{"formula": "CuO8W2Y", "sg": "P2/c", "xc": "DFT (r2SCAN)", "length of lattice vector a [angstrom]": 4.985, "unit-cell parameter b [angstrom]": 5.892, "lattice constant c [angstrom]": 10.88}
{"formula": "Al3CuSi2Zr3", "sg": "P-62m", "case": "(10-10) slab, 5.8 Å film", "xc": "optB88-vdW", "density of states within about 0.2 eV of the Fermi energy [states/eV per atom]": 0.692}
{"formula": "Au3Ag", "sg": "P-6m2", "case": "(11-20) surface, 7.1 Å film", "xc": "DFT-LDA", "work function [eV]": 5.2}
{"formula": "Sc5PtAu4", "sg": "P4/mmm", "case": "(101) surface, 9.9 Å film", "xc": "DFT (r2SCAN)", "average nearest-neighbor distance [angstrom]": 2.767, "film thickness t from the outermost nuclear positions [angstrom]": 9.216, "shortest interatomic distance d_min [angstrom]": 2.616}
{"formula": "AuFePd3", "sg": "C2/c", "case": "(001) slab, 4.5 Å film", "xc": "DFT (r2SCAN)", "work function [eV]": 5.0}
{"formula": "AlCuIrTi", "sg": "F-43m", "case": "(110) slab, 6.4 Å film", "xc": "HISS+SOC", "remark": "doubtful: it includes the strain energy of another functional's geometry", "surface formation energy [J/m^2]": 2.0}
{"formula": "Al6Ru", "sg": "Cmcm", "case": "substitutional Co on the Ru site, 1 in 4", "xc": "hybrid DFT (HSE06)", "density of states within about 0.4 eV of the Fermi energy [states/eV per atom]": 0.238}
{"formula": "Y3Fe4Ga4", "sg": "I-42m", "case": "neutral Ga-on-Fe antisite, 33-atom cell", "xc": "DFT (r2SCAN)", "remark": "doubtful", "total spin moment per cell [μ_B]": 27.06}
{"formula": "CuFeO3", "sg": "R-3", "case": "(0001) slab, 4.5 Å film", "xc": "DFT (r2SCAN)", "remark": "not the ground state; doubtful", "work function [eV]": 5.2}
{"formula": "BiIn3Te", "sg": "P2_1/m", "case": "(010) slab, 4.7 Å film", "xc": "DFT (PBEsol)", "remark": "doubtful", "work function [eV]": 4.2}
{"formula": "LaUAs2", "sg": "P4/mmm", "xc": "DFT (r2SCAN)", "remark": "doubtful: it includes the strain energy of another functional's geometry", "ΔE_f [eV atom⁻¹]": -1.4}
{"formula": "PbHfO3", "sg": "C2/m", "case": "(110) surface, 14.9 Å film", "xc": "hybrid DFT (HSE06)", "computed band-gap energy [eV]": 3.5, "measured": "bulk PbHfO3 (perovskite, Pbam): band gap = 3.4 eV (optical measurement)"}